Na₂Si₂O₅ (P4/mmm) | SevenNet-l3i5 (machine-learned potential) (remark: doubtful: the cell is unstable against strain in DFT) | elastic modulus C44: 69.20 GPa | polycrystalline Poisson's ratio ν (Hill average): 0.197
spinel Sn₃N₄ | PET-OMat-S (machine-learned potential) | isotropic shear modulus μ (Hill approximation): 94.45 GPa | polycrystalline Young's modulus (Hill): 235.2 GPa | elastic modulus C11: 237.8 GPa | elastic modulus C12: 112.1 GPa | elastic modulus C44: 124.1 GPa | polycrystalline Poisson's ratio ν (Hill average): 0.245 [expt.: shear modulus 64 GPa (γ, spinel, nanoindentation)]
SnGe₂ (P3m1) | DFT-PBE | density of states within about 0.2 eV of the Fermi energy: 0.079 states/eV per atom
NbSSe (P3m1), lattice fixed to that of MoSSe | PBE+D3(BJ) (remark: doubtful) | density of states within about 0.4 eV of the Fermi energy: 0.740 states/eV per atom
Ba₂SnPbO₆ (P4/mmm) | DFT-PBE | mean atomic volume: 15.5 Å³ per atom
Ba₃B₂As₄ (P2₁2₁2₁), ε_biax = -2% in the (010) plane | SevenNet-l3i5+D3(BJ) (machine-learned potential) | mean atomic volume: 29.9 Å³ per atom
TaNbSb₂ (Imm2) | MACE-MPA-0 (machine-learned potential) | bulk modulus B0: 148 GPa
Al₂O₃ (R3̄) | DFT-PBE | mean atomic volume: 9.3 Å³ per atom [expt.: Al2O3 (R-3c): volume 8.50 Å³/atom (diffraction)]
W₂MoS₄Se₂ (P3m1), +1% strain applied along the [0001] axis | PET-OMat-S+D3(BJ) (machine-learned potential) | mean atomic volume: 18.5 Å³ per atom
MgZn3S3Te (P3m1), -1.5% uniaxial strain along [11-20] | PBE+D3(BJ) | strain-induced change in total energy: 1.124 meV per atom | uniaxial stress (tension positive): -1.056 GPa
Lu₆ZnInC₂ (P4/mmm) | MACE-MPA-0 (machine-learned potential) | mean atomic volume: 21.6 Å³ per atom
TiSnS₄ (P3m1), ε_biax = -2% in the (0001) plane | PBE+D3(BJ) | strain-induced change in total energy: 9.173 meV per atom | avg. in-plane stress (+ = tension): -3.551 GPa
LiSbS₃ (R3c) | PET-OMAD-S (machine-learned potential) | formation energy: -0.39 eV/atom
SiGe (Cm), +1.6% equibiaxial strain in (010), other strain components zero | DFT-HSE06 | calculated bandgap: 1.06 eV [expt.: Si0.5Ge0.5 (alloy, amorphous): optical gap 1.43 eV (film, hydrogenated a-Si,Ge:H, about 50 at.% Ge, magnetron sputtered, Tauc plot)]
Sc2In3AlN6 (Pm), -2% uniaxial strain along [100] | DFT-r2SCAN | maximum first-shell bond length around nitrogen: 2.383 Å | avg. transverse strain εT: 0.511 %
AuInSn (P3m1) | PET-OMat-S (machine-learned potential) (remark: doubtful: it relaxed to a cell whose proportions differ from the given one's by over 8%) | formation energy: -0.13 eV/atom
Co₂Ni₂VGe (P3m1), P = 5 GPa | DFT-PBEsol | unit cell dimension a: 3.928 Å | unit-cell parameter c: 4.849 Å | D_calc: 9.195 g/cm^3 | average nearest-neighbor distance: 2.365 Å | mean bond length between the V site and its 14 nearest neighbours: 2.570 Å
La₂ZnTi₃O₁₀ (I4̄m2) | DFT-PBE | mean atomic volume: 12.6 Å³ per atom
Mg₃ZnO₄ (P4/mmm), P = 20 GPa | DFT-r2SCAN (remark: without LO-TO splitting) | highest optical phonon frequency at Γ: 680 cm^-1
A-type Y2O3 (P-3m1) | MS2 | calculated lowest direct band-gap energy E_dir: 4.913 eV [expt.: Y2O3 (cubic bixbyite, Ia-3): optical gap 5.71 eV (powder, diffuse reflectance)]
Hg₃S₂Se (P3m1), P = 2 GPa | PBE0 | calculated lowest direct band-gap energy E_dir: 0.591 eV
MgZn₅O₆ (P31m), ε_biax = +2% in the (101̄0) plane | rigid-ion Morse (force field) | strain-induced change in total energy: 4.768 meV per atom | avg. in-plane stress (+ = tension): 3.404 GPa
Ti₅Al₂C₃ (R3̄m) | DFT-PBEsol | density of states within about 0.2 eV of the Fermi energy: 0.310 states/eV per atom
Co₃Cu₃Sn₂ (R3m), lattice fixed to that of Co₃Au₃Sn₂ | DFT (LDA) | density of states within about 0.2 eV of the Fermi energy: 0.874 states/eV per atom | spin polarisation in the vicinity of the Fermi level: -42.81 % | highest spin moment of any atom: 1.444 Bohr magnetons
Ge (Cmcm) | GFN1-xTB (tight binding) (remark: without LO-TO splitting) | highest optical phonon frequency at Γ: 239 cm^-1 [expt.: Ge (Fd-3m): highest zone-centre phonon 300 cm⁻¹ (at room temperature, by Raman spectroscopy, on intrinsic Ge)]
SbS₂ (C2/c) | DFT-PBEsol | D_calc: 4.441 g/cm^3 | average nearest-neighbor distance: 2.521 Å | unit cell dimension a: 15.01 Å | b lattice parameter: 5.760 Å | unit-cell parameter c: 6.638 Å | ∠(a, c) of the conventional cell: 104.3 deg
Ruddlesden-Popper Sr₃Fe₂O₆ | PBE+U | mean atomic volume: 14.3 Å³ per atom
SnPt₂S₆ (P3̄m1), ε_biax = +2% in the (0001) plane | PBE+D3(BJ) | mean atomic volume: 19.3 Å³ per atom
CoAl₃ (P4/mmm), ε_biax = +2.4% in the (001) plane | r²SCAN+rVV10 | mean atomic volume: 14.0 Å³ per atom
TiHf2C2N (I4mm) | DFT-PBEsol | unit cell dimension a: 3.165 Å | unit-cell parameter c: 13.48 Å | D_calc: 10.89 g/cm^3 | average nearest-neighbor distance: 2.209 Å | distance from nitrogen to the closest atom in its first coordination shell: 2.220 Å | maximum first-shell bond length around nitrogen: 2.328 Å
Sr₂BiNbO₆ (Pmm2) | DFT-PBE (remark: doubtful) | direction-averaged hole mass mh (harmonic mean): 1.147 m_0
WMoO₅ (Amm2) | DFT-PBEsol | density of states within about 0.2 eV of the Fermi energy: 0.300 states/eV per atom